Calculated properties

| Crystal | Symmetry | measured | Functional | Atomic volume [Å³/atom] |
|---|---|---|---|---|
| ordered Ga0.4Al0.6As0.4Sb0.6 | Cm | - | PET-OMAD-S (machine-learned potential) | 26.3 |
| ordered Si2Ge0.5Sn0.5C | P3m1 | - | PET-MAD-S 1.6 (machine-learned potential) | 16.7 |
| ordered In0.5Al0.5P0.5Sb0.5 | R3m | - | DFT-PBE | 28.0 |
| Ca3Ag2AuPSb2 | Pm | - | DFT-r2SCAN | 22.9 |
| Al5Ga3P7Sb | Cm | - | PBE+D3(BJ) | 21.5 |
| In2AlGaO6 | R3 | - | DFT (LDA) | 10.7 |
| ordered Cd0.5Zn0.5Te | P3m1 | - | DFT-PBEsol | 30.7 |
| ordered Mg0.8Cd0.2O | Immm | - | MACE-MPA-0 (machine-learned potential) | 10.5 |
| NbMo | Cmmm | - | DFT-PBE | 16.8 |
| InGa3Al2As6 | Cm | - | WC | 24.0 |
| SeS3 | Cmc21 | - | PBE+D3(BJ) | 21.1 |
| ordered MgSn0.5Si0.5N2 | I-4 | - | PET-MAD-S 1.6 (machine-learned potential) | 12.2 |
| Rh2O3 | R-3c | - | DFT-PBEsol | 10.6 |
| ordered In0.5Ga0.5As0.5Sb0.5 | Pmm2 | - | revPBE+D3(BJ) | 28.4 |
| ordered Ba0.5Sr0.25Ca0.25TiO3 | I4/mmm | - | DFT (LDA) | 11.7 |
| ordered Sn0.5Si0.5O2 | Cmmm | - | rigid-ion Morse (force field) | 10.1 |
| zinc metagermanate (ZnGeO3) | Cm | - | SevenNet-0 (machine-learned potential) | 11.5 |
| LiGaGe | P63mc | volume = 17.07 Å³/atom (diffraction) | DFT-PBEsol | 17.2 |
| 1T-ferrous chloride | - | FeCl2 (R-3m): volume = 21.91 Å³/atom (diffraction) | rev-vdW-DF2 | 20.3 |
| ordered Ge0.5Si0.5O2 | I41md | - | rigid-ion Morse (force field) | 8.9 |
| ordered Zr0.25Ti0.75NCl | Cmm2 | - | PET-OMat-S+D3(BJ) (machine-learned potential) | 17.2 |
| Ge2TeSe | Pm | - | DFT (LDA) | 24.0 |
| InAl2P3 | I-4m2 | - | PET-OMAD-S (machine-learned potential) | 22.0 |
| TiVSi4 | Amm2 | - | DFT-PBEsol | 13.3 |
| diamond cubic silicon | Fd-3m | volume = 20.02 Å³/atom (298 K, diffraction) | DFT-r2SCAN | 20.2 |
| EuSrAsI | R3m | - | DFT-PBEsol | 32.6 |
| Zr3GeSi2N8 | Pm | - | DFT-PBEsol | 13.6 |
| ScGaO3 | C2/m | - | DFT-r2SCAN | 11.9 |
| rock salt cadmium oxide | - | volume = 12.94 Å³/atom (diffraction) | PET-MAD-S 1.6 (machine-learned potential) | 13.0 |
| ordered Mg0.5Cd0.5Cr2Se4 | F-43m | - | PBEsol+U | 22.3 |
| ordered Sn0.25Ge0.25Si0.5C | Pm | - | PET-MAD-S 1.6 (machine-learned potential) | 12.2 |
| SnGe4Si4C3 | Cm | - | DFT-PBE | 17.0 |